DFT results

[r²SCAN] AgAsSe2 (Pbam): net magnetic moment μ = 0.00 μ_B/atom
[r²SCAN] Li2MnScO4 (P-1): net magnetic moment μ = 0.00 μ_B/atom
[r²SCAN] WOsB3 (P63mc): net magnetic moment μ = 0.00 μ_B/atom
[GGA-PBE] Gd4Ir7Si6 (Im-3m): net magnetic moment μ = 0.00 μ_B/atom
[HSE06] SrGeN2 (I-42d): net magnetic moment μ = 0.00 μ_B/atom
[GGA-PBEsol] ScMgIn (I4mm) (remark: the magnetic order is undecided): net magnetic moment μ = 0.00 μ_B/atom
[r²SCAN] Cs2AgF4 (Cmce) (remark: the magnetic order is undecided): net magnetic moment μ = 0.14 μ_B/atom [measured: saturation moment per atom = 0.1143 μB (K2NiF4-type layered perovskite, powder, 5 K, field-magnetization scan)]
[r²SCAN] Na5V3O8 (F222): net magnetic moment μ = 0.25 μ_B/atom
[r²SCAN] In2AlN3 (Cmc21): net magnetic moment μ = 0.00 μ_B/atom
[r²SCAN] bismuth phosphate (I41/amd): net magnetic moment μ = 0.00 μ_B/atom
[r²SCAN] KRhTlH7 (Cm): net magnetic moment μ = 0.00 μ_B/atom
[r2SCAN+rVV10] NiTa2Se4 (P3m1): net magnetic moment μ = 0.00 μ_B/atom